Simulation summary

* HgO in P3221: DFT-r2SCAN lowest optical phonon at the zone centre (negative if imaginary) 37.55 cm⁻¹, mean electronic relative permittivity 5.361, mean lattice thermal conductivity at 300 K 1.478 W/(m K), lattice thermal conductivity across the c axis at 300 K 1.046 W/(m K), lattice thermal conductivity along the c axis at 300 K 2.341 W/(m K), mean lattice thermal conductivity at 300 K with a single isotope of each element 1.483 W/(m K)
* lead telluride (PbTe2) in #140: DFT-r2SCAN (remark: without LO-TO splitting) highest zone-center phonon 180 cm-1
* ordered Mg0.5Zn0.5S0.75Se0.25 in #6, +0.8% uniaxial deformation along [010]: PBEsol+D3(BJ) energy relative to the unstrained cell 0.261 meV/atom, uniaxial stress, positive in tension 0.505 GPa
* Ga7P2N2Sb3 in R3m: DFT-r2SCAN density of states within about 0.4 eV of the Fermi level 0.104 states/eV per atom
* ordered Mg0.5Cd0.5Pd in #225, in the unit cell of MgPd2Cu: DFT (LDA) density of states within about 0.2 eV of the Fermi level 0.368 states/eV per atom, mean Fermi velocity 8.127 10⁵ m/s
* AgCdAsS4 in #82: DFT-r2SCAN hole mass (harmonic mean over directions) 1.327 m_e
* ZrZnAg in P4/nmm: DFT-PBEsol bulk modulus 110 GPa
* Bi2O2S in P-3m1: LAK formation energy -1.1 eV/atom
* zircon-type gadolinium(III) arsenate, [110], [001] shear strain component = +1.12%: PET-OMat-S (machine-learned potential) (remark: without LO-TO splitting) highest zone-center phonon 827 cm-1 [observed: unstrained GdAsO4 (I41/amd): highest zone-centre phonon 887 cm⁻¹ (polarised Raman)]
* intermetallic LaGaAl in #187: DFT-HSE06 elastic constant C13 33.30 GPa, elastic constant C33 98.91 GPa, elastic constant C44 57.79 GPa, Poisson's ratio (Hill average) 0.177, longitudinal speed of sound in a polycrystal 5.200 km/s, transverse speed of sound in a polycrystal 3.256 km/s
* BaLaRu2Ge2 in P4mm: DFT-HSE06 formation energy -0.7 eV/atom
* intermetallic TiTaMnNi in #216: DFT-PBEsol (remark: without LO-TO splitting) highest zone-center phonon 259 cm-1
* In4AlN3Sb2 in #44: DFT-HSE06 density of states within about 0.2 eV of the Fermi level 0.155 states/eV per atom
* LaCo2SiGe in #107: PET-OMat-S (machine-learned potential) elastic constant C44 85.80 GPa, Poisson's ratio (Hill average) 0.257, longitudinal speed of sound in a polycrystal 5.173 km/s, transverse speed of sound in a polycrystal 2.958 km/s, elastic Debye temperature 382.8 K
* potassium copper iodide (KCuI2) in #122: HSE12+SOC calculated smallest direct gap 3.130 eV, hole mass (harmonic mean over directions) 0.831 m_e
* RbAu2PSe4 in I222: HISS+SOC transverse speed of sound in a polycrystal 1.028 km/s, elastic Debye temperature 110.3 K